DFT results

* Hf$_{2}$ZrVO$_{8}$ (Cmmm): r2SCAN atomic volume 11.9 Å³/atom
* NaInS2 (R-3m), +1% biaxial strain in the (0001) plane: PBEsol atomic volume 21.0 Å³/atom [observed: unstrained NaInS2 (R-3m): volume = 20.76 Å³/atom (diffraction)]